Calculated properties

[r²SCAN] ZnCd3Se4 (space group P-43m): mh* (harmonic average over directions) = 0.252 mₑ, modulus of rigidity (Hill average) = 17.92 GPa, Young's modulus E in the Hill approximation = 48.47 GPa, C11 = 68.66 GPa, C12 = 47.61 GPa
[r²SCAN] In3P2As (space group I-4m2): cell volume per atom = 26.6 Å³/atom
[GGA-PBE] Bi4PO4Cl (space group C2/m): calculated direct gap Eg,dir = 0.471 eV
[GGA-PBEsol] TaNb3Si3Ge (space group Pm): cell volume per atom = 16.0 Å³/atom
[GGA-PBEsol] Ga (space group Cmce): longest Ga–X distance (X = first-shell neighbor) = 2.772 Å
[r²SCAN] Ba2TiRuO6 (space group Fm-3m), initially in the Fm-3m phase: density of states at the Fermi energy = 0.227 states/eV per atom, spin polarization P close to the Fermi level = -100 %, maximum atom-resolved spin moment = 1.143 Bohr magnetons
[GW (G0W0@PBE)] CsCl-type CsBr, under biaxial strain of -1.2% in the (110) plane: calculated VBM–CBM gap = 6.94 eV [observed: unstrained CsBr (CsCl type, Pm-3m): band gap = 7.3 eV (mostly low-temperature values)]
[r²SCAN] HfZrSe4 (space group I-4m2): C33 = 39.25 GPa, C44 = 21.77 GPa, Voigt-Reuss-Hill Poisson ratio ν_VRH = 0.231, longitudinal wave velocity of the polycrystalline aggregate = 3.812 km s⁻¹, isotropic aggregate VS = 2.256 km s⁻¹, θD from the mean sound velocity = 248.6 K
[GGA-PBE] TaNbO5 (space group Cm): calculated direct gap Eg,dir = 2.945 eV
[Vashishta (force field)] wurtzite InP, uniaxial strain ∥ [0001]: -1%: E_strain = 0.804 meV per atom, applied uniaxial stress (σ > 0 for tension) = -0.898 GPa
[revPBE+D3(BJ)] GeBiSbSe4 (space group R3m) (remark: doubtful: it includes the strain energy of another functional's geometry): E_form = -0.10 eV per atom
[r²SCAN+D3(BJ)] GeBr4 (space group P-43m), under biaxial strain of +1.5% in the (001) plane (remark: doubtful): mh* (harmonic average over directions) = 2.474 mₑ
[rVV10] Ge2C3 (space group R3m), -3% biaxial strain in the (0001) plane (remark: doubtful): DOS within ~0.2 eV of EF = 0.148 states/eV per atom
[r²SCAN] cubic BaZrO3 (space group Pm-3m), +3% biaxial strain in the (001) plane, other dimensions held (remark: doubtful): mh* (harmonic average over directions) = 1.311 mₑ
[GGA-PBEsol] Mn3PtN (space group P-4m2), under biaxial strain of -2.4% in the (001) plane: cell volume per atom = 11.0 Å³/atom [observed: unstrained Mn3PtN (Pm-3m): volume = 12.53 Å³/atom (diffraction)]
[GGA-PBEsol] Ag2MgPb (space group P63/mmc): E_form = 0.16 eV per atom
[BLYP] Cd2SeTe (space group R3m): cell volume per atom = 35.1 Å³/atom
[PBE+U] Ag2CoMn3O8 (space group R3m): calculated band gap on the k-point mesh, which may exceed the true gap (0 if below 0.1 eV) = 0.43 eV
[DFT-LDA] AlBN2 (space group P-4m2), -2.4% biaxial strain in the (001) plane: E_strain = 15.58 meV per atom, mean in-plane normal stress in the tension-positive convention = -13.54 GPa
[r²SCAN] NbSiC2 (space group P3m1): cell volume per atom = 12.2 Å³/atom
[PBE+D3] AgGaOTe (space group R3m): DOS within ~0.2 eV of EF = 0.304 states/eV per atom
[GGA-PBE] NbNO (space group I4_1md), at 16 gigapascals: total (electronic + ionic) dielectric constant = 52.8
[GGA-PBEsol] Fe4PtNi5 (space group P2/m), under biaxial strain of -4.5% in the (100) plane: cell volume per atom = 10.7 Å³/atom
[PET-MAD-S 1.6+D3(BJ) (machine-learned potential)] WMo3S5Se3 (space group Cm), +1.5% biaxial strain in the (100) plane, other dimensions held: E_strain = 6.714 meV per atom, mean in-plane normal stress in the tension-positive convention = 3.645 GPa
[MACE-MPA-0+D3(BJ) (machine-learned potential)] SnZnO2 (space group P3m1): lowest zone-center optical phonon frequency (negative if imaginary) = -32.05 1/cm
[DFT-LDA] Zr2N2O (space group I4/mmm), at 3 gigapascals: cell volume per atom = 16.9 Å³/atom
[HSE06@PBE] K6ZnS4 (space group P6_3mc), uniaxial strain ∥ [11-20]: -0.75%: calculated VBM–CBM gap = 3.07 eV
[GGA-PBEsol] LaLuGeI2, sheet, +2.4% biaxial strain in its plane: average distance from each atom to its closest neighbor = 3.037 Å, distance between the outermost atomic planes = 6.997 Å, shortest center-to-vertex distance in the Ge coordination polyhedron = 2.895 Å, longest Ge–X distance (X = first-shell neighbor) = 3.015 Å
[GGA-PBE] ScAlB2N4 (space group Pm): Sc-site bond length averaged over the 4 nearest neighbours = 2.114 Å
[GGA-PBE] PtNi5 (space group P2/m): E_form = -0.02 eV per atom
[MACE-MPA-0 (machine-learned potential)] FeGe2 (space group P4/mmm): modulus of rigidity (Hill average) = 63.67 GPa, Young's modulus E in the Hill approximation = 165.5 GPa, C11 = 196.4 GPa, C12 = 92.57 GPa, C13 = 98.86 GPa, C33 = 289.2 GPa
[PET-OMat-S (machine-learned potential)] NiIn2 (space group P-3m1) (remark: doubtful: the cell is unstable against strain in DFT): C11 = 88.15 GPa, C12 = 92.25 GPa, C13 = 1.51 GPa, C33 = 199.7 GPa, C44 = -3.00 GPa